Computed values

1. Ga3SiCN3 [Pm, monoclinic]: hybrid DFT (HSE06) lattice constant a 5.136 Å, lattice constant b 3.148 Å, lattice constant c 5.458 Å
2. Zr3RuZn2 [P-3m1], neutral B interstitial, 36-atom cell: hybrid DFT (HSE06) calculated gap between filled and empty levels 0.000 eV
3. Fe3PtN [R-3m, rhombohedral], O incorporated on the N sublattice (O(N)), 1 out of 7: DFT (r2SCAN) lattice constant a 5.446 Å, lattice constant c 6.669 Å, mean distance from the doped site to its 6 nearest neighbours 1.979 Å, change in volume per atom 0.290 %
4. LiZn2GaSe4 [I-42m, tetragonal]: hybrid DFT (HSE06) calculated band gap 2.7 eV
5. AuCu2Ag4In2 [Cm]: DFT (r2SCAN) volume 17 Å³ per atom
6. WMoS3Se [Cm, monoclinic], 2D form, 1 monolayer: EV93 (remark: doubtful) electron affinity 3.8 eV
7. CoAg [P-3m1, trigonal]: DFT (LDA) (remark: doubtful: it includes the strain energy of another functional's geometry) formation energy 0.4 eV per atom
8. Zn3SSeTe [Imm2, orthorhombic], Cl incorporated on the Se sublattice (Cl(Se)), 1 out of 5: DFT (r2SCAN) lattice constant a 4.084 Å, lattice constant b 4.085 Å, lattice constant c 17.13 Å, mean distance from the doped site to its 4 nearest neighbours 2.626 Å, change in volume per atom 1.528 %
9. WSi5C6 [Pmm2, orthorhombic], neutral W vacancy (V(W)), relative to the pure elements, supercell of 48 atoms: PET-MAD-S 1.6 (machine-learned potential) formation energy 1.4 eV
10. BaCaLa [P4/nmm, tetragonal], neutral La vacancy (V(La)), relative to the pure elements, supercell of 24 atoms: r2SCAN+SOC formation energy 1.3 eV
11. Ti2Mo [I4/mmm], Zr substituting for Ti, 1 in 18: DFT (r2SCAN) lattice constant a 3.225 Å, lattice constant c 9.609 Å, mean distance from the doped site to its 14 nearest neighbours 3.030 Å, change in volume per atom 1.351 %
12. MgAs4 [P2_1/c, monoclinic]: DFT (PBEsol) volume 23 Å³ per atom; vs measured: MgAs4 (P41212): volume 22.91 Å³/atom (diffraction)
13. BaMnP [P4/nmm, tetragonal], (100) face, thickness t = 9.4 Å: DFT (PBEsol) work function 2.7 eV
14. Hf2Ta3Si4 [P21/c], (010) surface, 10.2 Å film: PET-MAD-S 1.6 (machine-learned potential) surface energy 2.7 J/m²
15. Pb8S4Se3Te [P-1, triclinic]: hybrid DFT (HSE06) lattice constant a 4.321 Å, lattice constant b 7.482 Å, lattice constant c 14.99 Å
16. Fe2RhAu, (100) surface slab, ~8 Å thick ({110} of the parent tetragonal lattice): TM density of states within about 0.2 eV of the Fermi level 0.920 states/eV per atom, spin polarisation near the Fermi level -57.98 %, largest spin moment on one atom 3.104 μB
17. PdSnS [Pca2_1, orthorhombic]: PET-MAD-S 1.6 (machine-learned potential) shear modulus (Hill average) 45.81 GPa, Young's modulus (Hill average) 119.1 GPa, Poisson's ratio (Hill average) 0.300, longitudinal speed of sound in a polycrystal 4.701 km/s, transverse speed of sound in a polycrystal 2.513 km/s, elastic Debye temperature 309.8 K
18. CaRhGa3 [I4mm, tetragonal], (100) face, thickness t = 6.3 Å: r2SCAN+rVV10 work function 3.9 eV
19. NbRuRhAl, (110) film, about 8 Å thick, with Cu for the outermost Al: HSEsol work function 4.6 eV
20. WRh3 [P6_3/mmc, hexagonal], In incorporated on the Rh sublattice (In(Rh)), 1 out of 18: DFT (PBEsol) (remark: doubtful: the average over energy may be far from the value at the Fermi level itself, and can even change the other way) density of states within about 0.4 eV of the Fermi level 0.699 states/eV per atom
21. MnRu3 [Pmmn, orthorhombic]: PET-OMat-S (machine-learned potential) (remark: without LO-TO splitting) highest zone-center phonon 257 cm⁻¹
22. LaCuGe2 [Cmcm], (001) surface, 6.3 Å film: DFT (r2SCAN) surface energy 1.1 J/m²
23. TaAl2 [Pnma, orthorhombic], neutral Al vacancy (V(Al)) (site 1 of 2), 24-atom cell, Ta-rich growth conditions: DFT (PBEsol) formation energy 1.8 eV
24. LaAlGe2 [Cmcm, orthorhombic], (001) face, thickness t = 9.4 Å: hybrid DFT (HSE06) (remark: doubtful: it includes the strain energy of another functional's geometry) surface energy 0.5 J/m²